{"formula": "Cd₂Zn₃S₃Se₂", "sg": "R3m, No. 160", "case": "(112̄0) facet, 7.9 Å film", "xc": "LAK", "ionization potential [eV]": 6.29}
{"formula": "baddeleyite-type TiO2", "sg": "P21/c", "case": "(001) surface, 9.9 Å film", "xc": "HSE", "remark": "doubtful: the cells may differ in a second way, such as a distortion that only some of them made, so their differences needn't come from the stated change", "ionization potential [eV]": 8.69, "observed": "TiO2 (P42/mnm): ionisation energy 7.36 eV (single crystal, (001) face, photoelectron spectroscopy)"}
{"formula": "rock salt sodium bromide", "sg": "Fm3̄m, No. 225", "case": "(110) facet, 12.5 Å film", "xc": "r²SCAN", "ionization potential [eV]": 6.26}
{"formula": "rutile hafnium dioxide", "sg": "P4₂/mnm, No. 136", "case": "(001) facet, 6.4 Å film", "xc": "GGA-PBEsol", "ionization potential [eV]": 6.49}